Calculated properties

Al3NbO7 (space group Cmmm, no. 65) by DFT-PBE → cell volume per atom 10.7 Å³ per atom
PbCl2, isolated sheet, -0.5% uniaxial strain along the shortest lattice vector by GLLB-SC → theoretical VBM–CBM gap 5.40 eV
Fe3Li3Se4 (space group Cm), -3% biaxial strain in the (001) plane by DFT-PBEsol → a-axis length 9.595 Å, lattice parameter b 9.139 Å, c 3.934 Å, ρ_calc 4.858 g/cm3, average nearest-neighbour interatomic distance 2.394 Å, d_min(Fe–first shell) 2.358 Å
Zr2Si3C3Sn2 (space group R3m), on the lattice of Ge2Si3C3Sn2 by DFT (LDA) → electronic density of states near the Fermi level (within about 0.2 eV) 0.353 states/eV per atom
Pd2GeSi (space group Pm, no. 6) by PET-OMat-S (machine-learned potential) → E_form -0.44 eV per atom
In3GaN4 (space group P-43m) by DFT-PBE (remark: doubtful: it includes the strain energy of another functional's geometry) → E_form 0.03 eV per atom
HgZn7Te8 (space group Pm, no. 6), +1.5% equibiaxial strain in (010) by PBE0@PBE → theoretical direct band gap 2.155 eV
Li2CaGeO4 (space group I-42m, no. 121), -0.5% equibiaxial strain in (001) by DFT-PBEsol → m_e* 0.47 m0
hexagonal Laves phase Mn2Co3Ge (space group P63/mmc) by DFT-PBE → maximum local spin moment 3.500 μ_B
RbCa4AsO3 (space group P-6m2) by DFT-r2SCAN → m_e* 0.41 m0
TaAg (space group P4/nmm) by DFT-r2SCAN → ρ_calc 13.53 g/cm3, average nearest-neighbour interatomic distance 2.793 Å, a-axis length 3.403 Å, c 6.121 Å, average of the 14 shortest interatomic distances from the Ta site 3.038 Å
GeS (space group F-43m, no. 216) by rev-vdW-DF2 → ΔE relative to the B1 phase 325.3 meV atom⁻¹
YGaAlN3 (space group Imm2, no. 44) by PET-OMat-S (machine-learned potential) → lowest ω_opt(Γ) (< 0 if imaginary) -227.5 cm⁻¹
Cd2As2O7 (space group C2/m, no. 12), keeping the Zn2As2O7 lattice by DFT-r2SCAN → theoretical VBM–CBM gap 2.56 eV
CdCu (space group Amm2), on the lattice of AuCu by DFT-PBEsol → electronic density of states near the Fermi level (within about 0.2 eV) 0.301 states/eV per atom, ⟨v_F⟩ 12.45 10⁵ m/s
MgSnAs2 (space group P3m1, no. 156) by DFT-PBE → ρ_calc 4.239 g/cm3, average nearest-neighbour interatomic distance 2.613 Å, a-axis length 4.336 Å, c 7.045 Å, average of the 4 shortest interatomic distances from the As site 2.663 Å
Al2InN3 (space group P-3m1) by DFT-PBEsol → ρ_calc 6.011 g/cm3, average nearest-neighbour interatomic distance 2.096 Å, a-axis length 3.003 Å, c 7.454 Å, average of the 6 shortest interatomic distances from the Al site 2.071 Å
Mo2SSe3 (space group P-3m1), P-3m1 order with 20% unlike pairs by PBE+D3(BJ) → cell volume per atom 19.1 Å³ per atom
tetragonal BaTiO3 by DFT (LDA) → lowest ω_opt(Γ) (< 0 if imaginary) -99.25 cm⁻¹
8H-ZnS, uniaxial strain ε = +1% along [0001] by SevenNet-l3i5 (machine-learned potential) → cell volume per atom 20.3 Å³ per atom [observed: unstrained ZnS (8-layer polytype, P63mc): volume 19.71 Å³/atom (diffraction)]
Pt2Pd2GeSi3 (space group Pm, no. 6), external pressure of 10 GPa by PET-OMat-S (machine-learned potential) → cell volume per atom 14.7 Å³ per atom
InSbSeTe2 (space group R3m, no. 160) by PET-OMat-S+D3(BJ) (machine-learned potential) → isotropic shear modulus μ (Hill approximation) 11.62 GPa, Young's modulus (Voigt–Reuss–Hill average) 31.33 GPa, elastic stiffness c11 68.10 GPa, elastic stiffness c12 34.08 GPa, elastic stiffness c13 23.86 GPa, elastic stiffness c33 34.98 GPa
AlTaO4 (space group P-4m2, no. 115) by DFT-HSE06 → theoretical direct band gap 4.461 eV
GdY2N3 (space group P-3m1, no. 164) by DFT-PBEsol → E_form -1.84 eV per atom
akimotoite (MgSiO3), uniaxial strain ε = +2% along [0001] by r2SCAN+rVV10 → cell volume per atom 8.8 Å³ per atom [observed: unstrained MgSiO3 (R-3): volume 8.75 Å³/atom (diffraction)]
LiGaO2 (space group I4_1/amd, no. 141) by DFT-PBEsol → theoretical direct band gap 3.701 eV [observed: LiGaO2 (Pna21): band gap 5.2 eV]
GeSi7 (space group R3m) by DFT (LDA) → theoretical VBM–CBM gap 0.41 eV
LiHF2 (space group R-3m, no. 166) by r2SCAN+D4 → cell volume per atom 8.2 Å³ per atom
ZnSiO3 (space group Cm) by rigid-ion Morse (force field) → cell volume per atom 10.0 Å³ per atom [observed: ZnSiO3 (C2/c): volume 11.05 Å³/atom (diffraction)]
Co2NiCu (space group Pmm2), -1.2% biaxial strain in the (001) plane by DFT-PBEsol → magnetic moment 0.95 μB/atom
SnGe3S2Se2, isolated sheet by DFT-PBE (remark: doubtful) → CBM depth below vacuum 3.42 eV
beta-TaNO (space group P21/c), -2.4% uniaxial strain along [001] by DFT-r2SCAN → cell volume per atom 10.6 Å³ per atom [observed: unstrained TaNO (P21/c): volume 10.76 Å³/atom (diffraction)]